First-principles data

According to r²SCAN, trigonal zirconium tin carbide Zr7Sn2C6 [P-3m1] has a volume of 15 Å³/atom.
According to r²SCAN, double perovskite Ca2AlTaO6 has a volume of 11 Å³/atom.
At the r²SCAN level, orthorhombic lanthanum ferrite [Pnma] shows a volume of 12 Å³/atom. In the lab, it shows a volume of 12.14 Å³/atom (275 K, diffraction).
According to r²SCAN, CaCd2ZnO4 [R-3m] has a volume of 12 Å³/atom.
At the r²SCAN level, tetragonal Ta-Pd compound Ta3Pd4 [P4/mmm] shows a volume of 16 Å³/atom.
According to r²SCAN, orthorhombic potassium hafnium sulfide KHf2S4 [Pnma] has a volume of 22 Å³/atom.
According to r²SCAN, trigonal Si8C6O7 [P-31m] has a volume of 12 Å³/atom.
According to r²SCAN, hexagonal magnesium cadmium arsenide Mg2CdAs2 [P63mc] has a volume of 24 Å³/atom.
According to r²SCAN, CmN [Fm-3m] has a volume of 16 Å³/atom.
According to r²SCAN, tetragonal Co-Pt compound Co5Pt4 [P4/mmm] has a volume of 13 Å³/atom.
According to r2SCAN+rVV10, orthorhombic Rh-Bi compound RhBi3 [Pnma] has a volume of 27 Å³/atom.
According to r²SCAN, cubic Rb2WSiN4 [F-43m] has a volume of 17 Å³/atom.
At the r2SCANh level, tetragonal potassium zirconium nitride KZr2N3 [I4/mmm] shows a volume of 16 Å³/atom.
At the PBEsol level, tetragonal technetium silicide Tc3Si [P42/n] shows a volume of 14 Å³/atom.
At the r²SCAN level, orthorhombic barium silver oxide BaAgO2 [Pnma] shows a volume of 17 Å³/atom.
According to r2SCAN+rVV10, monoclinic silver aluminum bromide AgAl2Br8 [C2/m] has a volume of 31 Å³/atom.
At the r2SCAN+rVV10 level, SrCdS2 [R-3m] shows a volume of 23 Å³/atom.
According to r2SCAN+rVV10, rhombohedral cesium zirconium nitride CsZr4N5 [R-3m] has a volume of 14 Å³/atom.
According to r2SCAN+rVV10, orthorhombic CsBa5Ti17NbSb24 [Fmm2] has a volume of 25 Å³/atom.
According to HSE06, monoclinic thallium gallium telluride [C2] has a volume of 35 Å³/atom. As measured, TlGaTe2 (I4/mcm) has a volume of 30.48 Å³/atom (diffraction).
According to r²SCAN, orthorhombic Cs2Rb2BaSrTh2O8 [Pma2] has a volume of 21 Å³/atom.
According to r2SCAN+rVV10, Sn3Te [P4/mmm] has a volume of 29 Å³/atom.
According to PBEsol, trigonal Pd-Pt-Bi compound PdPt3Bi4 [P-3m1] has a volume of 22 Å³/atom.
According to r²SCAN, HfTeCl3 [P2/c] has a volume of 31 Å³/atom.